DFT results

compound, symmetry, system, theory, remark, result, measured
In2Ga4As3Sb3, P31m, "S_As, site fraction 1/9", HSE, -, calculated gap between filled and empty levels 0.000 eV, -
Cd3Zn3S2Se4, P3m1, "V_S (q = 0) (next to 4 Cd), 48-site supercell", HSE, -, mean outward shift of the defect site's first shell of neighbours -0.330 Å; largest shift of a host atom 0.716 Å, -
(010) ZrWMoN2 surface, Cc, film thickness 10.4 Å, vdW-DF-cx, -, density of states within about 0.2 eV of the Fermi level 0.472 states/eV per atom, -
K2Pb2AsSb, P3m1, "(11-20) surface, 8.8 Å film", HISS, -, calculated band gap 0.66 eV, -
LiInSi2O6, C2/c, "(001) surface, 7.6 Å film", r²SCAN, -, ionization energy 6.25 eV, -
PbCd2STe2, P3m1, "(11-20) surface, 4.7 Å film", TASK, -, electron affinity 2.39 eV, -
brookite (TiO2), -, -, PET-OMAD-S (machine-learned potential), -, volume 10.6 Å³/atom, volume 10.72 Å³/atom (diffraction)
VCr4Al, -, "(101)-oriented film, t ≈ 8 Å, outermost Cr atoms replaced with W", GGA-PBEsol, -, work function 4.06 eV, -
Ta4Nb4AsP7, Cm, "Ta_Nb (q = 0) (site 3 of 4), 32-atom supercell, referenced to the pure elements", PET-OMAD-S (machine-learned potential), -, defect formation energy 0.14 eV, -
SrCaGe, P4/nmm, "(100) surface, 12.2 Å film", LAK, doubtful: it includes the strain energy of another functional's geometry, surface energy 0.69 J/m2, -
HfTaMn2, P4/mmm, "(110) surface, 6.5 Å film", BEEF-vdW, -, work function 4.60 eV, -
Hf2ZrNbN4, Pmm2, "V_N (q = 0) (site 4 of 4), 32-site supercell", r²SCAN, -, density of states within about 0.4 eV of the Fermi level 0.345 states/eV per atom, -
(010) Mg3HfTi2N6 surface, C2/m, film thickness 4.6 Å, HSE, -, ionization energy 4.62 eV, -
Ti6CoNi2Pd3, Cmmm, -, r²SCAN, -, bulk modulus 171 GPa, -
Sr2SbSnP, P21/m, "(010) surface, 13.2 Å film", HSE, -, calculated smallest direct gap 0.864 eV, -
(100) β-AgAlO2 surface, -, film thickness 13.4 Å, HISS+SOC, -, ionization energy 6.50 eV, -
MgNiAu6, P4/mmm, "neutral Mg-on-Au antisite (site 1 of 2), 32-atom cell", GGA-PBEsol, -, density of states within about 0.4 eV of the Fermi level 0.460 states/eV per atom, -
(110) CoNi2Sn4 surface, C2/m, film thickness 3.8 Å, HSE03, doubtful: it includes the strain energy of another functional's geometry, surface energy 0.82 J/m2, -
SrCa2Te3, Immm, -, r²SCAN, -, hole mass (harmonic mean over directions) 0.362 m_e, -
Ba2F2BrI, P4mm, "Te substituting for Br, 1 in 4", r²SCAN, -, substitution energy 3.15 eV, -
CsLiAg2Br4, I222, -, HSE, -, density 4.092 g/cm³; mean distance to the nearest neighbour 2.669 Å; lattice constant a 7.133 Å; lattice constant b 8.300 Å; mean distance from Ag to its 3 nearest neighbours 2.704 Å, -
Ca4Au3Sb, I4/mmm, "Sb_Au (q = 0) (8-fold site), 32-site supercell", r2SCAN+D3(BJ)-ATM+SOC, -, density of states within about 0.4 eV of the Fermi level 0.342 states/eV per atom, -
(010) Ba2GeBi2 surface, C2/m, film thickness 4.6 Å, HSE, doubtful: it includes the strain energy of another functional's geometry, surface energy 0.40 J/m2, -
ScPd5Si, P4/mmm, "neutral Sc vacancy, 28-atom cell", r²SCAN, -, density of states within about 0.4 eV of the Fermi level 0.351 states/eV per atom, -